First-principles data

* KSbSe₂ [Pm]: HSE06 calculated bandgap energy 0.72 eV
* HfTi₂Mo₂ [I4/mmm]: PBE formation enthalpy -0.04 eV per atom
* WC [R3̄m]: r2SCAN average volume per atom 10.4 Å^3/atom; vs expt.: WC (P-6m2): volume 10.38 Å³/atom (300 K, diffraction)
* CsRbKTe₃ [Amm2]: r2SCAN net magnetization 0.00 Bohr magnetons per atom